At the HISS level, the silver gold germanide Ag4Au4Ge in I4/mmm, #139 shows a computed band gap of 0.00 eV.
According to PET-OMat-S (machine-learned potential), TaCo2Al in P4/mmm has a bulk modulus of 191 GPa.
At the HSE03+SOC level, the Ba-Au-Bi compound BaAu2Bi2 in P21/m, #11 (constrained to the BaAu2Sb2 lattice) shows a density of states within about 0.2 eV of the Fermi level of 0.272 states/eV per atom.
At the AM05 level, CdSnGePAs in P1, #1 shows a computed band gap of 0.00 eV.
Experiment gives unstrained BN (P63/mmc) a thermal conductivity of 4.8 W/(m K) (along c, 295 K, time-domain thermoreflectance). Experiment gives unstrained BN (cubic, F-43m) a thermal conductivity of 748 W/(m K) (300 K). Experiment gives unstrained BN (h-BN, P63/mmc) a thermal conductivity of 602 W/(m K) (in the basal plane, 298 K, trilayer, uncertainty 247). According to DFT (r2SCAN), w-BN in P63mc (+0.5% biaxial strain in the (11-20) plane) has a lowest optical phonon at the zone centre (negative if imaginary) of 484.3 cm⁻¹, a mean lattice thermal conductivity at 300 K of 619.2 W/(m K), a lattice thermal conductivity across the c axis at 300 K of 635.4 W/(m K), a lattice thermal conductivity along the c axis at 300 K of 586.9 W/(m K) and a mean lattice thermal conductivity at 300 K with a single isotope of each element of 1227 W/(m K).
According to DSH, the cesium copper arsenide Cs3Cu3As2 in R-3m, #166 has a computed band gap of 2.60 eV.
At the DFT (r2SCAN) level, GaB3AsBi3 in Cm, #8 shows an energy of formation of 0.51 eV/atom.
At the PET-OMAD-S (machine-learned potential) level, the Zn-Al compound Zn3Al5 in Cmmm, #65 shows a bulk modulus of 74 GPa.
At the MACE-MPA-0 (machine-learned potential) level, the hafnium niobium sulfide HfNb3S6 in R-3, #148 shows an energy of formation of -1.06 eV/atom.
According to DFT (PBEsol), the Lu-Pd-Au compound LuPd2Au in C2/m, #12 has a volume of 16.8 Å³/atom.
At the HSEsol level, the barium manganese tungsten oxide BaMnWO6 in P312, #149 (uniaxial strain ∥ [11-20]: +1%) shows a net moment of 0.33 μB/atom.
When CrSi2 (P6422) at ambient pressure is measured, the volume is 12.02 Å³/atom (diffraction). At the PET-OMat-S (machine-learned potential) level, C40 CrSi2 in P6222 (at 10 GPa) shows a volume of 11.3 Å³/atom.
Experiment gives GeO2 (P42/mnm) a thermal conductivity of 52.9 W/(m K) (film, 1100 nm, along c, 300 K, time-domain thermoreflectance). At the PET-OMat-S (machine-learned potential) level, beta-cristobalite-type germanium dioxide in I-42d, #122 shows a mean lattice thermal conductivity at 300 K of 17.44 W/(m K), a lattice thermal conductivity across the c axis at 300 K of 19.06 W/(m K), a lattice thermal conductivity along the c axis at 300 K of 14.19 W/(m K) and a mean lattice thermal conductivity at 300 K with a single isotope of each element of 17.87 W/(m K).
According to PET-MAD-S 1.6 (machine-learned potential), TaPt2 in I4/mmm has an elastic constant C44 of 92.64 GPa and a Poisson's ratio (Hill average) of 0.387.
At the DFT (LDA) level, Rb2SeI6 in Fm-3m (remark: without LO-TO splitting) shows a top optical phonon of 195 cm-1.
According to DFT (PBEsol), HfZrMoN2 in R3m has a resistivity times mean free path, ρλ (in the basal plane) of 12.76 10⁻¹⁶ Ω m², a resistivity times mean free path, ρλ (along c) of 9.920 10⁻¹⁶ Ω m², a Poisson's ratio (Hill average) of 0.307, a longitudinal speed of sound in a polycrystal of 6.236 km/s, a transverse speed of sound in a polycrystal of 3.288 km/s and an elastic Debye temperature of 468.0 K.